Computed values

Compound, Space group, System, Method, Remark, Result, experimental value
trigonal Ca1 O8 Tc2, P3̄m1, -, HSE06+D3, doubtful: it relaxed to a cell whose proportions differ from the given one's by over 8%, calculated band gap 4.92 eV, -
trigonal ordered HfPtSe₃.₅Te₀.₅, P3m1, -, rVV10, -, lowest optical phonon at the zone centre (negative if imaginary) 17.00 cm⁻¹, -
BeO, I4/m, +1.5% biaxial strain in the (001) plane, DFT-HSE06, -, calculated smallest direct gap 8.121 eV, "unstrained BeO (wurtzite, P63mc): band gap = 10.63 eV (77 K, direct)"
monoclinic Cl3 F1 N4 Th4, Cm, -, DFT-r2SCAN, -, mean distance from F to its 10 nearest neighbours 3.241 Å; mean distance from Cl to its 10 nearest neighbours 3.457 Å, -
hexagonal boron nitride, -, under an applied pressure of 8 GPa, r2SCAN+rVV10, -, calculated smallest direct gap 4.962 eV, "BN (hexagonal (h-BN), P63/mmc): smallest direct gap = 6.45 eV (film, doped, 300 K, photocurrent excitation spectroscopy)"
Cu2ZnSiS4, Pmn21, -1.5% biaxial strain in the (001) plane, DFT-r2SCAN, -, longest distance from Cu to its first shell of neighbours 2.285 Å; strain normal to the (001) plane 0.900 %, -
Sr2ZnO2Br2, C2/m, +0.5% biaxial strain in the (100) plane, MACE-MPA-0 (machine-learned potential), -, "energy relative to the unstrained cell 0.225 meV/atom; mean in-plane stress, positive in tension 0.318 GPa", -
monoclinic Ba1 Hf1 O5 Si1, C2/c, -, DFT-r2SCAN, -, volume 14.2 Å³/atom, -